Computed values

1. Au4InSi (C2, No. 5): PBEsol mean atomic volume 18.2 Å³ per atom
2. Sr3Ti2MnO9 (P63/mmc, No. 194): PBE+U unit cell dimension a 5.581 Å, c 13.72 Å
3. ordered Ga0.5Al0.5Sb (F-43m, No. 216): PBE CBM effective mass 0.05 m_e
4. Mn2NiAuAs2 (R3m), on the lattice of Mn2NiAuSb2: PBE average nearest-neighbour interatomic distance 2.570 Å, mean first-shell distance at the As site 2.825 Å
5. CdSnO2 (P4mm, No. 99): CHGNet 0.3.0+D3(BJ) (machine-learned potential) mean atomic volume 15.8 Å³ per atom
6. ordered Sn0.5Ge0.5S, 2D form, on the lattice of SnGeSe2: LDA electron affinity (EA) 4.05 eV
7. ScGaO3 (R3c, No. 161): RPBE (remark: doubtful: it includes the strain energy of another functional's geometry) formation enthalpy -2.45 eV per atom
8. NiAs-type SnCu, at 3 GPa: PBE mean atomic volume 18.7 Å³ per atom; vs measured: SnCu (P63/mmc) at ambient pressure: volume = 19.33 Å³/atom (diffraction)
9. zinc-blende carborundum, +2% uniaxial strain along [001]: GFN1-xTB (tight binding) lowest zone-center optical phonon frequency (negative if imaginary) 676.5 cm⁻¹
10. Zr4CP4 (I4/mmm, No. 139), +1.5% biaxial strain in the (001) plane, other dimensions held: PBEsol (remark: without LO-TO splitting) maximum zone-center phonon frequency (no LO-TO splitting) 390 cm⁻¹
11. YLu3Ni4Sb4 (P-43m, No. 215), at 9 GPa: r2SCAN (remark: without LO-TO splitting) maximum zone-center phonon frequency (no LO-TO splitting) 246 cm⁻¹
12. Pd2Ni2GeSi3 (Pm, No. 6), +2% biaxial strain in the (001) plane: PBEsol unit cell dimension a 5.512 Å, unit-cell parameter b 3.496 Å, c 5.747 Å, mass density 7.304 g/cm3, average nearest-neighbour interatomic distance 2.358 Å, shortest Ni–X distance (X in the first shell) 2.359 Å
13. ordered W0.25Mo0.75Te2 (Imm2, No. 44), -1.2% uniaxial strain along [010]: LDA hole eff. mass (directional harmonic avg.) 1.292 m_e
14. W2MoSe9 (Cmmm, No. 65): WC calculated bandgap energy 0.00 eV
15. ScV2N2Cl (P-6m2, No. 187): PET-OMat-S (machine-learned potential) formation enthalpy -1.12 eV per atom
16. ordered IrGe0.5Si0.5 (Pmn21, No. 31): r2SCAN density of states within about 0.2 eV of the Fermi energy 0.437 states/eV per atom
17. ZrTiNbN3 (I4mm, No. 107), -0.5% biaxial strain in the (001) plane: PBE unit cell dimension a 3.121 Å, c 13.37 Å, mass density 6.989 g/cm3, average nearest-neighbour interatomic distance 2.150 Å, shortest Nb–X distance (X in the first shell) 2.139 Å, distance from Nb to its farthest first-shell neighbor 2.363 Å
18. ScGe (Cmcm), -1% biaxial strain in the (100) plane: MACE-MPA-0 (machine-learned potential) mean atomic volume 19.0 Å³ per atom
19. WZ gallium monoarsenide: PBEsol bulk modulus K 71 GPa; vs measured: GaAs (F-43m): bulk modulus = 74.66 GPa (298 K, isothermal)
20. FeNiSi4 (R-3m): MACE-MPA-0 (machine-learned potential) (remark: without LO-TO splitting) maximum zone-center phonon frequency (no LO-TO splitting) 303 cm⁻¹
21. zirconium(IV) oxide (Pca21, No. 29): PBEsol energy difference ΔE with respect to the fluorite structure -29.67 meV/atom
22. In2AlP3 (P-3m1, No. 164), P3m1 order with 17% unlike pairs: LDA (remark: doubtful: it includes the strain energy of another functional's geometry) formation enthalpy -0.12 eV per atom
23. ordered Mg0.5Zn0.5O (Cm, No. 8), -0.5% biaxial strain in the (010) plane: PBEsol mean atomic volume 11.8 Å³ per atom
24. CaCdCl4, 2D form, +3% uniaxial strain in its plane, at right angles to a shortest lattice vector, other dimensions held: RPBE ΔE vs. the undeformed cell 2.310 meV/atom, 2D uniaxial stress σ (positive in tension) 0.651 N/m